compound, space group, functional, bulk elastic modulus [GPa], measured
MgSiO3, C2/m, MACE-MPA-0+D3(BJ) (machine-learned potential), 182, MgSiO3 (ilmenite): bulk modulus = 212 GPa (isothermal)
Ta2SiC, P4/mmm, MACE-MPA-0 (machine-learned potential), 212, -
beta-Sn3N4, P63/m, PET-OMat-S (machine-learned potential), 110, "Sn3N4 (Fd-3m): bulk modulus = 158 GPa (powder, high-pressure X-ray diffraction in argon)"
TaWMo2, P2/m, GGA-PBE, 256, -